Simulation summary

compound  symmetry  method  largest atomic moment [μB]  magnetisation [T]  lead of parallel spins over the best other order [meV per magnetic atom]  experiment
CrCuS₂  R3m, #160  PBE0  2.82  0.00  -3  ordered moment = 2.37 μB (for Cr, by neutron diffraction)